Crystal	Symmetry	System	Theory	Remark	ω_max(Γ) [1/cm]	observed
Ba₂CaWO₆ (barium calcium tungstate)	No. 12	uniaxial strain ε = +1% along [001]	DFT (PBEsol)	without LO-TO splitting	809	unstrained Ba2CaWO6 (I4/m): highest zone-centre phonon = 834 cm⁻¹ (powder, Raman)